Calculated properties

1. KNaVF5 (space group Cmcm, no. 63): PBE+U net magnetization 0.25 Bohr magnetons per atom
2. NiZrNb2O8 (space group P2, no. 3): PBE+U net magnetization 0.17 Bohr magnetons per atom
3. FeI3O9 (space group P63): r²SCAN (remark: not the ground state) net magnetization 0.38 Bohr magnetons per atom
4. Ni (space group Fm-3m, no. 225): GGA-PBE (remark: doubtful) net magnetization 0.61 Bohr magnetons per atom; vs lab value: saturation moment per atom = 0.6 μB (fcc)
5. Zr3Co8Al (space group R3m), -3.6% uniaxial strain along [0001]: GGA-PBE (remark: doubtful) net magnetization 0.38 Bohr magnetons per atom
6. Pb2NbTiO6 (space group P4/mmm): GGA-PBE net magnetization 0.01 Bohr magnetons per atom
7. NaTiNCl (space group R3m, no. 160): GGA-PBE net magnetization 0.25 Bohr magnetons per atom
8. IrCo5 (space group Amm2), at 3 GPa: GGA-PBE net magnetization 1.36 Bohr magnetons per atom
9. KTi2TaO6 (space group P4mm), at 10 GPa: HSE03 (remark: not the ground state) net magnetization 0.19 Bohr magnetons per atom
10. Co2FeAl (space group Fm-3m): r²SCAN net magnetization 1.26 Bohr magnetons per atom; vs lab value: saturation moment per atom = 1.175 μB (polycrystal, 10 K, M-H loop)
11. Cu4GaVO8 (space group I-4m2): HSEsol net magnetization 0.29 Bohr magnetons per atom
12. MnZn2S3 (space group I-4m2, no. 119): GGA-PBE net magnetization 0.00 Bohr magnetons per atom
13. LiCrVO5 (space group Pmn21, no. 31): PBE+U net magnetization 0.25 Bohr magnetons per atom
14. Ni2MoO6 (space group P42/mnm, no. 136): r²SCAN net magnetization 0.22 Bohr magnetons per atom
15. NdLaCl4, two-dimensional structure: HSEsol net magnetization 0.67 Bohr magnetons per atom
16. layered perovskite Sr2RuO4, under biaxial strain of +3% in the (100) plane: GGA-PBE (remark: doubtful) net magnetization 0.04 Bohr magnetons per atom